Simulation summary

SrMg₂As₂ (space group P3̄m1); r2SCAN+rVV10; atomic volume: 24.8 Å³ per atom
Cs₄Na₂TlP₃ (space group Fmm2); r²SCAN; mass per unit volume: 3.92 g cm⁻³; decomposition energy (negative if stable): 65 meV/atom; cohesive energy Ec: 2.09 eV/atom
Sr₃Fe₃W₂O₁₂ (space group C2); r2SCAN+U; magnetic moment: 0.00 μB per atom
hollandite-type manganese dioxide, element: Mn; PBEsol+U+V (U and V by linear response); maximum atomic moment m_max within PBEsol+U+V: 2.75 μB
MnWO₄ (manganese tungstate) (space group I4₁md); PBE+U; energy of the lowest non-altermagnetic order relative to the lowest altermagnetic order: 1.6 meV per magnetic atom; mean altermagnetic band splitting: 0.083 eV; maximum altermagnetic splitting ΔE_max: 0.53 eV
K₂OsTaO₆ (space group P4/mmm); r²SCAN; mass per unit volume: 7.39 g cm⁻³; decomposition energy (negative if stable): 16 meV/atom; cohesive energy Ec: 5.67 eV/atom
Tl₃CdSbO₅ (space group C2/m); r2SCAN+rVV10; magnetic moment: 0.00 μB per atom
K₂Co₂O₅ (space group C2/m); r2SCAN+rVV10; max. atomic moment: 2.63 μB; μ_0M_s: 0.00 T; min(E_non-FM) − EFM: -526 meV per magnetic atom
Rb₂Cr₃O₆ (space group P3̄1m); r2SCAN+U (remark: the magnetic order is undecided); max. atomic moment: 2.32 μB; μ_0M_s: 0.62 T; magnitude of the spin polarisation P at the Fermi energy: 100 %; min(E_non-FM) − EFM: 0.0 meV per magnetic atom
GdYIr₃Ga (space group R3m); r²SCAN (remark: the magnetic order is undecided); magnetic moment: 1.19 μB per atom
LiF (lithium fluoride) (space group P6₄22); HSE06; atomic volume: 9.0 Å³ per atom [observed: LiF (Fm-3m): volume = 8.17 Å³/atom (diffraction)]
Zn2Au2Cr3O12 (space group C2); PBE; formation energy per atom: -1.37 eV/atom
ZnCo₂Se₄ (space group P3̄m1); r²SCAN; max. atomic moment: 2.16 μB; μ_0M_s: 0.00 T; magnitude of the spin polarisation P at the Fermi energy: 0.0 %; min(E_non-FM) − EFM: -27 meV per magnetic atom
TaNS (space group P6₃mc); r2SCAN+rVV10; formation energy per atom: -1.14 eV/atom
GdLuO₃ (space group Pnma); PBE; magnetic moment: 0.00 μB per atom
HfCoSn (space group F4̄3m); r²SCAN; atomic volume: 18.9 Å³ per atom